{"formula": "spinel cadmium indate", "sg": "Fd-3m", "xc": "DFT-PBE", "mean atomic volume [Å^3/atom]": 14.5, "experiment": "volume = 13.75 Å³/atom (diffraction)"}
{"formula": "In5Al3N8", "sg": "P1", "xc": "PET-OMat-S (machine-learned potential)", "mean atomic volume [Å^3/atom]": 13.8}
{"formula": "ordered Ba2NCl0.2Br0.8", "sg": "R-3m", "case": "uniaxial strain ε = +1.5% along [11-20]", "xc": "PET-OMAD-S (machine-learned potential)", "total energy per atom referenced to zero strain [meV atom⁻¹]": 0.776, "applied uniaxial stress (σ > 0 for tension) [GPa]": 0.585}
{"formula": "K2TlCrF6", "sg": "Fm-3m", "xc": "PBE+U", "highest spin moment of any atom [μ_B]": 2.920}
{"formula": "Na3VGe2O7", "sg": "P6_3/mmc", "xc": "DFT-r2SCAN", "highest spin moment of any atom [μ_B]": 1.880}
{"formula": "Au3Cd2", "sg": "C2/m", "xc": "DFT-PBEsol", "formation energy [eV atom⁻¹]": -0.16}
{"formula": "ordered W0.5Mo0.5S1.5Se0.5", "sg": "P3m1", "xc": "PBE+D3(BJ)", "remark": "doubtful", "electron effective mass m* [mₑ]": 0.68}
{"formula": "titanium dioxide", "sg": "P3_121", "case": "uniaxial strain ε = +1% along [0001]", "xc": "DFT-PBE", "a [Å]": 5.727, "c [Å]": 6.383, "density [g/cm3]": 2.195, "mean distance to the closest neighbouring atom [Å]": 1.821, "minimum first-shell distance around O [Å]": 1.821, "largest O–ligand distance in the first coordination shell [Å]": 1.821, "experiment": "unstrained TiO2 (phase not stated): density = 4.24 g/cm³ (given as specific gravity)"}
{"formula": "4H-silicon carbide", "case": "starting from the P63mc structure", "xc": "SevenNet-l3i5+D3(BJ) (machine-learned potential)", "mean atomic volume [Å^3/atom]": 10.3, "experiment": "SiC (24-layer polytype, R3m): volume = 10.37 Å³/atom (diffraction)"}
{"formula": "KGeI2Br", "sg": "P4/mmm", "xc": "SevenNet-0 (machine-learned potential)", "modulus of rigidity (Hill average) [GPa]": 9.71, "Young's modulus (Voigt–Reuss–Hill average) [GPa]": 24.81, "elastic stiffness coefficient c11 [GPa]": 42.12, "elastic stiffness coefficient c12 [GPa]": 5.91, "elastic stiffness coefficient c13 [GPa]": 8.28, "elastic stiffness coefficient c33 [GPa]": 37.55}
{"formula": "La2CoTiS6", "sg": "P4/mmm", "xc": "MACE-MPA-0 (machine-learned potential)", "bulk modulus [GPa]": 82}
{"formula": "R-niobium(V) oxide", "case": "uniaxial strain ε = +1% along [010]", "xc": "DFT-PBEsol", "largest Nb–ligand distance in the first coordination shell [Å]": 2.175, "mean transverse normal strain [%]": -0.297}